GGA-PBEsol gives VHfO4 (space group I-4m2, no. 119) (moments aligned ferromagnetically) a volume of 12.2 Å³ per atom.
r²SCAN gives alpha-Zr (space group P63/mmc, no. 194) a volume of 23.5 Å³ per atom. As measured, Zr (P63/mmc) has a volume of 23.28 Å³/atom (diffraction).